Calculated properties

YAlO2S in P4mm by HISS => elastic constant C33 199.2 GPa, elastic constant C44 55.24 GPa, Poisson's ratio (Hill average) 0.259, longitudinal speed of sound in a polycrystal 7.575 km/s, transverse speed of sound in a polycrystal 4.318 km/s, elastic Debye temperature 587.2 K
WV3N4 in P3m1 by HSE06 => elastic constant C33 570.5 GPa, elastic constant C44 39.22 GPa, Poisson's ratio (Hill average) 0.397, longitudinal speed of sound in a polycrystal 6.946 km/s, transverse speed of sound in a polycrystal 2.875 km/s, elastic Debye temperature 440.1 K
Ag2 As1 Ba2 Bi1 in P-6m2, No. 187 by HSE06 => elastic constant C33 53.86 GPa, elastic constant C44 23.57 GPa, Poisson's ratio (Hill average) 0.235, longitudinal speed of sound in a polycrystal 3.319 km/s, transverse speed of sound in a polycrystal 1.952 km/s, elastic Debye temperature 205.4 K
Ni5 Sb1 Ti1 in P4/mmm, No. 123 by PBEsol => elastic constant C33 254.1 GPa, elastic constant C44 59.77 GPa, Poisson's ratio (Hill average) 0.351, longitudinal speed of sound in a polycrystal 5.418 km/s, transverse speed of sound in a polycrystal 2.595 km/s, elastic Debye temperature 368.8 K
La1 Si1 Zn3 in I4mm, No. 107 by PBEsol => elastic constant C33 134.2 GPa, elastic constant C44 74.99 GPa, Drude plasma energy (mean over directions) 3.738 eV, Drude plasma energy (in the basal plane) 4.168 eV, Drude plasma energy (along c) 2.677 eV, resistivity times mean free path, ρλ (mean over directions) 21.80 10⁻¹⁶ Ω m²
ordered In0.2Ga0.8As0.6Sb0.4 in R3m, No. 160 by PBEsol => elastic constant C33 116.8 GPa, elastic constant C44 29.65 GPa, Poisson's ratio (Hill average) 0.264, Vickers hardness (empirical estimate) 4.890 GPa, longitudinal speed of sound in a polycrystal 4.292 km/s, transverse speed of sound in a polycrystal 2.431 km/s
Pt3 S1 Se1 Te4 in R3, No. 146 by rVV10 => elastic constant C33 46.95 GPa, elastic constant C44 24.67 GPa, highest zone-centre vibration of the computed cell 226.6 cm⁻¹, energy of mixing from Pt3SSe5 and Pt3STe5 in the R3 structure 5.185 meV/atom, Poisson's ratio (Hill average) 0.276
Si1 V2 in I4/mcm, No. 140 by PBEsol => elastic constant C33 345.4 GPa, elastic constant C44 126.9 GPa, Poisson's ratio (Hill average) 0.275, longitudinal speed of sound in a polycrystal 7.862 km/s, transverse speed of sound in a polycrystal 4.381 km/s, elastic Debye temperature 618.9 K
Hg2 S5 Se1 Zn4 in R3m, No. 160 by CAM-B3LYP => elastic constant C33 134.9 GPa, elastic constant C44 26.20 GPa, Poisson's ratio (Hill average) 0.314, longitudinal speed of sound in a polycrystal 4.407 km/s, transverse speed of sound in a polycrystal 2.297 km/s, elastic Debye temperature 271.0 K
Cd3ZnSTe3 in P3m1 by PBEsol => elastic constant C33 83.03 GPa, elastic constant C44 13.39 GPa, Poisson's ratio (Hill average) 0.344, longitudinal speed of sound in a polycrystal 3.464 km/s, transverse speed of sound in a polycrystal 1.690 km/s, elastic Debye temperature 181.8 K
Cu1 Mn2 Y1 in R3m, No. 160 by PBEsol => elastic constant C33 162.9 GPa, elastic constant C44 40.92 GPa, Poisson's ratio (Hill average) 0.317, longitudinal speed of sound in a polycrystal 5.328 km/s, transverse speed of sound in a polycrystal 2.761 km/s, elastic Debye temperature 364.8 K
Hf2 N1 Ti1 in P6_3/mmc, No. 194 by PBEsol => elastic constant C33 302.7 GPa, elastic constant C44 70.38 GPa, Poisson's ratio (Hill average) 0.268, longitudinal speed of sound in a polycrystal 4.955 km/s, transverse speed of sound in a polycrystal 2.788 km/s, elastic Debye temperature 367.9 K
MoAu3 in P63/mmc by PBEsol => elastic constant C33 368.4 GPa, elastic constant C44 67.51 GPa, Poisson's ratio (Hill average) 0.385, longitudinal speed of sound in a polycrystal 3.931 km/s, transverse speed of sound in a polycrystal 1.701 km/s, elastic Debye temperature 224.0 K
Bi2 Ti3 in R-3m, No. 166 by PBEsol => elastic constant C33 145.9 GPa, elastic constant C44 50.51 GPa, Poisson's ratio (Hill average) 0.308, longitudinal speed of sound in a polycrystal 3.962 km/s, transverse speed of sound in a polycrystal 2.086 km/s, elastic Debye temperature 253.2 K
Ag2 Pt3 Sr1 in P6/mmm, No. 191 by PBEsol => elastic constant C33 268.2 GPa, elastic constant C44 48.38 GPa, Drude plasma energy (mean over directions) 4.244 eV, Drude plasma energy (in the basal plane) 4.354 eV, Drude plasma energy (along c) 4.014 eV, resistivity times mean free path, ρλ (mean over directions) 17.96 10⁻¹⁶ Ω m²
Ti1 W1 Zn4 in P4/mmm, No. 123 by HSE06 => elastic constant C33 171.8 GPa, elastic constant C44 99.05 GPa, Poisson's ratio (Hill average) 0.296, longitudinal speed of sound in a polycrystal 4.716 km/s, transverse speed of sound in a polycrystal 2.537 km/s, elastic Debye temperature 343.1 K
C1 Ge3 Si2 in I-4m2, No. 119 by PBEsol => elastic constant C33 171.3 GPa, elastic constant C44 77.53 GPa, Poisson's ratio (Hill average) 0.231, Vickers hardness (empirical estimate) 9.692 GPa, longitudinal speed of sound in a polycrystal 6.443 km/s, transverse speed of sound in a polycrystal 3.809 km/s
RbAgPbF6 in P312 by HSE06 => elastic constant C33 17.36 GPa, elastic constant C44 8.76 GPa, Poisson's ratio (Hill average) 0.333, longitudinal speed of sound in a polycrystal 2.522 km/s, transverse speed of sound in a polycrystal 1.262 km/s, elastic Debye temperature 152.2 K
Ru3Pd3Ge2Si in P-6 by PBEsol => elastic constant C33 239.7 GPa, elastic constant C44 78.85 GPa, Poisson's ratio (Hill average) 0.392, longitudinal speed of sound in a polycrystal 5.133 km/s, transverse speed of sound in a polycrystal 2.164 km/s, elastic Debye temperature 299.9 K
Hf1 Ni2 Si3 in P-4m2, No. 115 by PBEsol => elastic constant C33 247.3 GPa, elastic constant C44 30.06 GPa, Poisson's ratio (Hill average) 0.354, longitudinal speed of sound in a polycrystal 5.547 km/s, transverse speed of sound in a polycrystal 2.634 km/s, elastic Debye temperature 361.0 K
Ba1 Ga3 Mg1 in I-4m2, No. 119 by PBEsol => elastic constant C33 77.59 GPa, elastic constant C44 45.26 GPa, Poisson's ratio (Hill average) 0.223, longitudinal speed of sound in a polycrystal 4.113 km/s, transverse speed of sound in a polycrystal 2.457 km/s, elastic Debye temperature 284.6 K
Cs2AsBr5 in I4mm by PBEsol => elastic constant C33 16.37 GPa, elastic constant C44 7.52 GPa, Poisson's ratio (Hill average) 0.262, longitudinal speed of sound in a polycrystal 2.092 km/s, transverse speed of sound in a polycrystal 1.188 km/s, elastic Debye temperature 116.6 K
Pd3 Si2 Zr1 in P6/mmm, No. 191 by PBEsol => elastic constant C33 310.3 GPa, elastic constant C44 59.91 GPa, Poisson's ratio (Hill average) 0.370, longitudinal speed of sound in a polycrystal 5.450 km/s, transverse speed of sound in a polycrystal 2.478 km/s, elastic Debye temperature 332.5 K
Se3 Sn2 in R-3m, No. 166 by optB88-vdW => elastic constant C33 39.17 GPa, elastic constant C44 3.76 GPa, Poisson's ratio (Hill average) 0.378
KLiSe in P4/nmm by PBEsol => elastic constant C33 40.20 GPa, elastic constant C44 13.87 GPa, Poisson's ratio (Hill average) 0.245, longitudinal speed of sound in a polycrystal 4.081 km/s, transverse speed of sound in a polycrystal 2.370 km/s, elastic Debye temperature 272.2 K
Bi1 Cs1 F4 in P4/mmm, No. 123 by PBEsol => elastic constant C33 99.95 GPa, elastic constant C44 18.00 GPa, Poisson's ratio (Hill average) 0.310, longitudinal speed of sound in a polycrystal 3.856 km/s, transverse speed of sound in a polycrystal 2.023 km/s, elastic Debye temperature 254.5 K
Nb3Cu2Al in P4/mmm by PBEsol => elastic constant C33 254.7 GPa, elastic constant C44 116.2 GPa, Drude plasma energy (mean over directions) 5.274 eV, Drude plasma energy (in the basal plane) 6.231 eV, Drude plasma energy (along c) 2.407 eV, resistivity times mean free path, ρλ (mean over directions) 9.917 10⁻¹⁶ Ω m²
Al6 Hf1 V1 in P4/mmm, No. 123 by PBEsol => elastic constant C33 244.2 GPa, elastic constant C44 103.0 GPa, Poisson's ratio (Hill average) 0.173, longitudinal speed of sound in a polycrystal 6.947 km/s, transverse speed of sound in a polycrystal 4.367 km/s, elastic Debye temperature 572.0 K
CuInSe2 in R3m by PBEsol => elastic constant C33 102.3 GPa, elastic constant C44 14.59 GPa, Poisson's ratio (Hill average) 0.354, longitudinal speed of sound in a polycrystal 3.828 km/s, transverse speed of sound in a polycrystal 1.818 km/s, elastic Debye temperature 211.0 K; vs measured: CuInSe2 (I-42d): Poisson's ratio = 0.35 (polycrystal, 295 K, from pulse-echo speeds of sound), longitudinal speed of sound = 4.143 km/s (polycrystal, 295 K, ultrasonic pulse-echo), Debye temperature = 243.7 K (polycrystal, from elastic constants, pulse-echo overlap sound velocities); CuInSe2 (diamond-like, I-42d): transverse speed of sound = 2.1 km/s (literature experiment)
IrNiSn4 in P4/mmm by PBEsol => elastic constant C33 178.3 GPa, elastic constant C44 43.05 GPa, Drude plasma energy (mean over directions) 4.994 eV, Drude plasma energy (in the basal plane) 5.193 eV, Drude plasma energy (along c) 4.568 eV, resistivity times mean free path, ρλ (mean over directions) 16.61 10⁻¹⁶ Ω m²
Cu5 Ta1 in P-62m, No. 189 by PBEsol => elastic constant C33 300.5 GPa, elastic constant C44 41.00 GPa, Drude plasma energy (mean over directions) 4.313 eV, Drude plasma energy (in the basal plane) 4.588 eV, Drude plasma energy (along c) 3.702 eV, resistivity times mean free path, ρλ (mean over directions) 13.20 10⁻¹⁶ Ω m²
Rh4 Ta3 Ti1 in I4/mmm, No. 139 by PBEsol => elastic constant C33 391.8 GPa, elastic constant C44 108.2 GPa, Poisson's ratio (Hill average) 0.349, longitudinal speed of sound in a polycrystal 5.115 km/s, transverse speed of sound in a polycrystal 2.465 km/s, elastic Debye temperature 333.3 K